Computed values

| formula | symmetry | measured | theory | remark | ΔHf [eV/atom] |
|---|---|---|---|---|---|
| Rh5Ta3 | Amm2 | - | DFT-PBEsol | - | -0.50 |
| CaTaN2 | R-3m | formation enthalpy = -643.7 kJ/mol (powder, high-temperature oxide melt drop solution calorimetry) | DFT-r2SCAN | - | -1.43 |
| MgK2GeS4 | I-42m | - | TM | - | -1.17 |
| Al3Cr8B | P422 | - | BLYP | doubtful: it includes the strain energy of another functional's geometry | 0.25 |
| Tl2BaSe4 | Cccm | - | DFT-HSE06 | - | -0.87 |
| Al2ZnNiIr2Ti3 | Amm2 | - | DFT-HSE06 | - | -0.82 |
| InKCl2 | R-3m | - | DFT-PBEsol | - | -1.16 |
| Ge3Sn | P-4m2 | - | DFT-r2SCAN | - | 0.05 |